Crystal	Space group	System	experimental value	Method	Remark	Result
Mn₃Ni₂	P4/mmm, #123	-	-	OFR2	doubtful	DOS near EF (about ±0.2 eV) 0.637 states/eV per atom; spin polarisation in the vicinity of the Fermi level -5.00 %; largest atomic spin magnetic moment 3.582 μB
MgPt2Si	I4/mmm	-	-	DFT (r2SCAN)	-	DOS near EF (about ±0.2 eV) 0.660 states/eV per atom; mean Fermi speed 4.404 10⁵ m/s; directionally averaged bare plasma frequency 6.407 eV; Drude plasma frequency for light polarized in the basal plane 5.086 eV; intraband plasma frequency ωp (E ∥ c) 8.450 eV; orientationally averaged ρλ figure of merit 8.857 10⁻¹⁶ Ω m²
AgCa₂Sr	P4mm, #99	-	-	HSEsol	-	DOS near EF (about ±0.2 eV) 0.824 states/eV per atom; mean Fermi speed 3.957 10⁵ m/s
CHf₃N₃Nb	Immm, #71	-	-	DFT-PBEsol	-	DOS near EF (about ±0.2 eV) 0.288 states/eV per atom; Voigt–Reuss–Hill shear modulus 180.9 GPa; VRH-averaged elastic modulus E 448.4 GPa; VRH Poisson's ratio 0.239; polycrystalline longitudinal sound velocity 6.506 km s⁻¹; speed of sound (shear waves, polycrystal) 3.810 km s⁻¹
L12 Fe₃Ge	-	+1.6% (001) biaxial strain, out-of-plane dimension fixed	unstrained Fe3Ge (Pm-3m): ordered moment = 2.2 μB (for Fe, by magnetisation measurements)	hybrid DFT (HSE06)	-	DOS near EF (about ±0.2 eV) 0.353 states/eV per atom; spin polarisation in the vicinity of the Fermi level -30.50 %; largest atomic spin magnetic moment 3.039 μB; E(ε) − E(0) 6.300 meV/atom; direction-averaged in-plane stress σip (positive for tension) 4.888 GPa
Nb4N5	I4/m	+1.6% biaxial strain in the (001) plane, other dimensions held	-	HSEsol	-	DOS near EF (about ±0.2 eV) 0.168 states/eV per atom; E(ε) − E(0) 12.25 meV/atom; direction-averaged in-plane stress σip (positive for tension) 10.77 GPa
Ga₄NP₂Sb	P3m1, #156	[11̄00] axis strained uniaxially by +2%	-	HISS	-	DOS near EF (about ±0.2 eV) 0.063 states/eV per atom; E(ε) − E(0) 0.071 meV/atom; uniaxial stress (tension positive) -1.443 GPa
AlMgSrZn	F4̄3m, #216	1.5 GPa	-	DFT (r2SCAN)	-	DOS near EF (about ±0.2 eV) 0.304 states/eV per atom; mean Fermi speed 9.341 10⁵ m/s